First-principles data

At the DFT (PBE) level, the (110) half-Heusler LaPtBi surface shows a surface energy σ of 0.8 J m-2.
At the DFT (r2SCAN) level, Cu1 Fe1 Sb1 (space group P4/nmm) shows a magnetization M of 0.9 μB/atom. In experiments on it, the saturation moment per atom is 0.5667 μB (polycrystal, 2 K, SQUID magnetometry).
According to RPBE, the (0001) Ir1 Pt2 Re1 surface (space group P63/mmc) has a DFT-RPBE adsorption energy E_ads of N of -0.44 eV, a DFT-RPBE adsorption energy E_ads of O of 0.29 eV and a RPBE adsorption energy of N relative to that of O of -0.73 eV.
At the DFT (r2SCAN) level, Rh3 Te1 (space group I4/mmm) shows a heat of formation of -0.1 eV/atom.
According to DFT (PBE), the (110) Os1 Th1 surface (space group Pm-3m) has a surface energy σ of 1.1 J m-2.
At the DFT (r2SCAN) level, Sc2 Si2 Sr1 Th1 (space group P4/nmm) shows a heat of formation of -0.6 eV/atom.
At the DFT (r2SCAN) level, MgIr2B2 (space group Fddd) shows a heat of formation of -0.5 eV/atom.
According to DFT (r2SCAN), the (10-11) Ga2 O7 Sc2 Zn1 surface (space group P63mc) (remark: may be polar) has a surface energy σ of 1.6 J m-2.
According to DFT (r2SCAN), Cu1 Ga3 Lu1 (space group Cccm) has a magnetization M of 0.0 μB/atom.
According to DFT (r2SCAN), Li6TlSbO6 (space group R-3m) has a heat of formation of -1.9 eV/atom.
According to DFT (r2SCAN), Be1 Cs2 O4 Si1 (space group F-43m) has a heat of formation of -2.6 eV/atom.
At the r2SCAN+rVV10 level, the (210) F1 Tl1 surface (space group Pbcm) shows a surface energy σ of 0.3 J m-2.
According to VASP (PBE+U), As-doped Al4Ga32N36 has a defect level above the VBM of 0.2907 eV, a hole capture barrier of 0.00338 eV, a common logarithm of the hole capture coefficient Ch of -6.31 cm³/s and a photoluminescence energy of 2.98 eV.
According to DFT (r2SCAN), PaPt3Ge (space group P4mm) (remark: the magnetic order is undecided) has a magnetization M of 0.0 μB/atom.
At the DFT (PBE) level, Ba1 In1 La4 N4 (space group Cmmm) shows a magnetization M of 0.0 μB/atom.
At the VASP (r2SCAN) level, GaAs doped with magnesium to 2×10¹⁶ cm⁻³ and strained by +0.6% (remark: the next with an even envelope) shows a level spacing ΔE (ground to next level) of 14.4 meV.
According to DFT (r2SCAN), K2CdSiO4 (space group P21) has a self-trapping energy for holes of 0.64 eV and a depth of the hole polaron level of 1.67 eV.
At the r2SCAN+rVV10 level, the (110) Al1 Li2 Pt1 surface (space group F-43m) shows a workfunction of 3.9 eV.
According to HSE06+D3, Ir1 P1 Te1 (space group Pbca) has a calculated min. direct gap of 1.79 eV, a crystallographic density Dx of 10.76 g cm⁻³ and a formation energy with respect to competing phases of -59 meV atom⁻¹.
At the DFT (r2SCAN) level, ScNbO4 (space group P-1) shows a heat of formation of -3.3 eV/atom.
According to VASP (PBE), WC/HfO2 (1.4 nm)/SiO2 (0.7 nm) with 3 N in the oxygen plane has a gate threshold voltage of 0.186 V, a common logarithm of the gate leakage current per unit area of -1.61 A/cm² and an effective work function φ_eff of 4.39 eV.
At the r2SCAN+rVV10 level, Gd1 I1 S1 (space group Pmmn) shows a magnetization M of 0.0 μB/atom.
According to DFT (r2SCAN), Cd3 P3 Pr1 (space group P63/mmc) has a V/N of 24 Å3/atom. Experimentally, Cd3 P3 Pr1 (P63/mmc) has a volume of 23.51 Å³/atom (diffraction).
At the DD-RSH-CAM, with the vacuum from r2SCAN+rVV10 level, the (001) Cs1 Lu1 O2 surface (space group P21/m) shows a DD-RSH-CAM ionization potential of 2.99 eV and an E_vac − E_CBM (DD-RSH-CAM) of -1.64 eV.